Calculated properties

Formula & Space group & Case & Functional & Remark & Result & experimental value \\
\hline
NiAs-type BaO & #194 & bromine on the oxygen site (BrO), x_Br = 2.78% & r2SCAN meta-GGA & - & cell parameter a 3.810 angstrom; c lattice constant 6.669 angstrom; average nearest-neighbor distance at the 6-coordinate dopant site 3.061 angstrom; ΔV$_{atom}$/V$_{atom}$ 2.047 % & - \\
AgSn$_{2}$Sb & #166 & germanium on the tin site (GeSn), 1 in every 14 substituted & PET-OMAD-S (machine-learned potential) & - & substitution energy -0.03 eV & - \\
CdHg$_{3}$Zn$_{2}$S$_{6}$ & #8 & neutral mercury monovacancy (VHg) (site 1 of 3), 36-atom supercell, referenced to the pure elements & r2SCAN meta-GGA & doubtful: it includes the strain energy of another functional's geometry & ΔE$_{f}$ 2.40 eV & - \\
YRh$_{4}$Si$_{2}$ & #136 & - & DFT-LDA & - & electronic density of states near the Fermi level (within about 0.4 eV) 0.666 states/eV per atom & - \\
Pt3SSe3Te2 & Cm & (010) surface, 7.8 Å film & SG4 & doubtful: it includes the strain energy of another functional's geometry & surface energy per unit area 0.96 J m-2 & - \\
SrRu2GeP & I4mm & Co substituting for Ru, 1 in 10 & HSE06 hybrid DFT & - & electronic density of states near the Fermi level (within about 0.4 eV) 0.294 states/eV per atom & - \\
MgPd$_{6}$Zn$_{5}$ & #65 & neutral zinc monovacancy (VZn) (site 3 of 3), supercell of 36 atoms & BEEF-vdW & - & electronic density of states near the Fermi level (within about 0.4 eV) 0.242 states/eV per atom & - \\
γ′-TiCo$_{3}$ & - & - & MACE-MPA-0 (machine-learned potential) & - & mean atomic volume 11.7 A^3/atom & volume = 11.80 Å³/atom (diffraction) \\
BaSi$_{2}$ & #212 & lead on the silicon site (PbSi), 1 in every 32 substituted & DFT (PBEsol) & - & substitution energy 0.64 eV & - \\
MgTi$_{2}$Rh$_{3}$ & #123 & neutral magnesium monovacancy (VMg), 24-atom supercell, referenced to the pure elements & r2SCAN meta-GGA & - & ΔE$_{f}$ 2.22 eV & - \\
CaLa$_{2}$P & #166 & (11-20)-oriented surface, 4.0 Å thick layer & r2SCAN+SOC & - & work function Φ 2.44 eV & - \\
Ba$_{3}$Pd$_{4}$Au$_{4}$ & #121 & neutral interstitial hydrogen atom (H$_{\mathrm{i}}$), 33-atom supercell, referenced to the pure elements & HSE06 hybrid DFT & doubtful: it includes the strain energy of another functional's geometry & ΔE$_{f}$ -0.05 eV & - \\
ThIn$_{2}$PbTe$_{4}$ & #10 & bromine on the tellurium site (BrTe) (next to 3 In, 2 Pb and 1 Th), 1 in every 16 substituted & r2SCAN meta-GGA & - & substitution energy -0.29 eV & - \\
WO$_{2}$ & #225 & (110)-oriented surface, 6.9 Å thick layer & DFT (PBEsol) & - & electronic density of states near the Fermi level (within about 0.2 eV) 0.649 states/eV per atom & - \\
HfZrGe$_{2}$ & #166 & neutral hafnium on the zirconium site (HfZr), supercell of 28 atoms & vdW-DF3-opt1 & - & electronic density of states near the Fermi level (within about 0.4 eV) 0.270 states/eV per atom & - \\
MgVO$_{3}$ & #63 & scandium on the vanadium site (Sc$_{\mathrm{V}}$), 1 in every 8 substituted & PBEsol+U & - & net spin magnetic moment per cell 5.999 μ_B; largest single-site spin moment (m$_{max}$) 1.052 μ_B & - \\
NaLi$_{2}$Lu$_{3}$Rh$_{3}$Sb$_{3}$ & #44 & - & DFT (PBEsol) & - & bulk modulus B$_{0}$ 107 GPa & - \\
SnWMoSe$_{3}$S$_{3}$ & #8 & - & r2SCAN+D3(BJ) & - & mixing enthalpy with respect to Cm SnWMoS$_{6}$ and Cm SnWMoSe$_{6}$ 5.571 meV atom⁻¹ & - \\
NbVN$_{2}$ & #44 & (100)-oriented surface, 4.3 Å thick layer & MACE-MPA-0 (machine-learned potential) & - & surface energy per unit area 1.95 J m-2 & - \\
Nb$_{5}$WMn$_{4}$ & #123 & (110)-oriented surface, 6.5 Å thick layer & HSE06 hybrid DFT & - & work function Φ 4.50 eV & - \\
Mg2Zn3SSe4 & Imm2 & - & r2SCAN+D3(BJ) & - & conduction-band effective mass 0.18 m_e & - \\
Ag$_{3}$Sn & #139 & (100)-oriented surface, 8.4 Å thick layer & r2SCAN meta-GGA & - & mean distance to the closest neighbouring atom 2.897 angstrom; extent of the slab's atomic coordinates along the surface normal 6.731 angstrom; shortest interatomic distance d$_{min}$ 2.874 angstrom & - \\
double perovskite Ca$_{2}$NiWO$_{6}$ & - & (010)-oriented surface, 11.0 Å thick layer & vdW-DF-cx & - & EA 4.51 eV & - \\
BaAu$_{2}$GaSi & #67 & - & r2SCAN+rVV10 & - & electronic density of states near the Fermi level (within about 0.4 eV) 0.467 states/eV per atom & - \\
kesterite CZGeS & I-4, #82 & tungsten-on-zinc substitution (W_Zn), 1/4 substitution & r2SCAN meta-GGA & - & cell parameter a 5.307 angstrom; c lattice constant 10.62 angstrom; average nearest-neighbor distance at the 4-coordinate dopant site 2.285 angstrom; ΔV$_{atom}$/V$_{atom}$ 0.981 % & - \\
CoGa$_{2}$ & #70 & nickel on the cobalt site (NiCo), 1 in every 12 substituted & MACE-MPA-0 (machine-learned potential) & - & substitution energy -0.20 eV & - \\
Ti$_{2}$Rh$_{9}$Cu & #123 & - & r2SCAN+SOC & - & electronic density of states near the Fermi level (within about 0.4 eV) 0.876 states/eV per atom & - \\
full-Heusler Sr$_{2}$AuBi & - & (110)-oriented surface, 11.1 Å thick layer & r2SCAN meta-GGA & - & surface energy per unit area 0.54 J m-2 & - \\
Ni7Si3 & C2/m & (100) surface, 11.9 Å film & PET-OMat-S (machine-learned potential) & - & surface energy per unit area 2.00 J m-2 & - \\
RbNaMgO$_{2}$ & #15 & (001)-oriented surface, 9.3 Å thick layer & DFT (PBEsol) & - & surface energy per unit area 0.73 J m-2 & - \\
rock-salt AgF & Fm-3m & (001) surface, 12.2 Å film & DFT (PBEsol) & - & mean distance to the closest neighbouring atom 2.435 angstrom; extent of the slab's atomic coordinates along the surface normal 9.998 angstrom; shortest interatomic distance d$_{min}$ 2.408 angstrom & - \\
TaNiPt & #59 & - & r2SCAN meta-GGA & - & electronic density of states near the Fermi level (within about 0.4 eV) 0.617 states/eV per atom & - \\